DFT results

SnHfTe4 in P-3m1 by revTPSS -> calculated band gap 0.00 eV
InScO3 in R32 by DFT (PBE) (remark: doubtful) -> hole mass (harmonic mean over directions) 1.458 m_e
TiGe3O8 in Cmmm by DFT (PBEsol) (remark: without LO-TO splitting) -> highest zone-center phonon frequency 810 cm⁻¹
TaTiO4 in Cmmm by DFT (PBEsol) -> net magnetic moment 0.09 μB per atom
In2ZnGeO6 in P-6m2 by MACE-MPA-0 (machine-learned potential) -> lowest optical phonon at the zone centre (negative if imaginary) 59.31 cm⁻¹
SnZrS2Se2 in Cm, +2.4% biaxial strain in the (100) plane by PBE+D3(BJ) -> density of states within about 0.2 eV of the Fermi level 0.197 states/eV per atom, energy relative to the unstrained cell 8.527 meV/atom, mean in-plane stress, positive in tension 2.478 GPa
AgPtCu in P3m1 by EAM (force field) -> volume 14.4 Å³ per atom
Li4InVO6 in Cm by DFT (PBEsol) -> lowest optical phonon at the zone centre (negative if imaginary) 123.1 cm⁻¹
Pb2TlIr2 in P-3m1, +2.4% uniaxial strain along [0001] by DFT (PBE) (remark: doubtful: it includes the strain energy of another functional's geometry) -> energy relative to the unstrained cell -5.056 meV/atom
ordered WS0.5Se1.5, 2D form by DFT (PBE) (remark: doubtful) -> ionization potential 5.04 eV
MnCu2Br6, 2D form, +3% biaxial strain in its plane by DFT (PBE) -> ionization potential 6.13 eV
TiMgO3 in C2/m, +4.5% biaxial strain in the (001) plane by DFT (PBEsol) -> lattice constant a 11.67 Å, lattice constant b 3.069 Å, lattice constant c 6.366 Å, density 3.653 g/cm³, mean distance to the nearest neighbour 1.910 Å, shortest distance from O to its first shell of neighbours 1.774 Å [measured: unstrained TiMgO3 (hexagonal, R-3): density 4 g/cm³ (approximate)]
SnC7 in P-43m by DFT (PBE) -> volume 8.1 Å³ per atom
ordered Hf0.5Zr0.5 in P-6m2, +3% biaxial strain in the (0001) plane by DFT (r2SCAN) -> density of states within about 0.2 eV of the Fermi level 0.737 states/eV per atom, energy relative to the unstrained cell 24.50 meV/atom, mean in-plane stress, positive in tension 5.523 GPa
HfWGeSiO8 in P-1 by DFT (LDA) -> volume 10.0 Å³ per atom
B1 InSe by PBE+D3(BJ) -> bulk modulus 56 GPa [measured: bulk modulus 51.2 GPa (rock-salt, high-pressure phase, extrapolated to zero pressure, powder XRD)]
Mg2AsCl in R3m by PBE+D3(BJ) -> shear modulus (Hill average) 8.58 GPa, Young's modulus (Hill average) 23.30 GPa, elastic constant C11 65.12 GPa, elastic constant C12 38.67 GPa, elastic constant C13 16.94 GPa, elastic constant C33 22.08 GPa
ordered In0.5Al0.5Sb in P-4m2, -1.5% biaxial strain in the (001) plane by PET-MAD-S 1.6 (machine-learned potential) -> volume 31.7 Å³ per atom
TaGaCl8 in P2 by PBE+D3(BJ) (remark: doubtful) -> mean distance from the Ga site to its 4 nearest neighbours 2.241 Å
orthorhombic TiBaO3, -1.6% uniaxial strain along [100] by rigid-ion Morse (force field) (remark: doubtful) -> volume 12.8 Å³ per atom [measured: unstrained TiBaO3 (Amm2): volume 12.85 Å³/atom (diffraction)]
Hf3ZrO8 in Amm2, -0.8% uniaxial strain along [010] by DFT (PBEsol) -> energy relative to the unstrained cell 0.583 meV/atom, uniaxial stress, positive in tension -2.002 GPa
Hg3Mg3S5Se in P3m1 by PET-OMat-S (machine-learned potential) (remark: without LO-TO splitting) -> highest zone-center phonon frequency 354 cm⁻¹
ordered PbZr0.5Ti0.5O3 in Pmm2, +0.5% biaxial strain in the (010) plane by DFT (LDA) -> volume 13.3 Å³ per atom
Al3Ba3SiGe2 in R32, +3% biaxial strain in the (0001) plane by SCAN -> density of states within about 0.2 eV of the Fermi level 0.517 states/eV per atom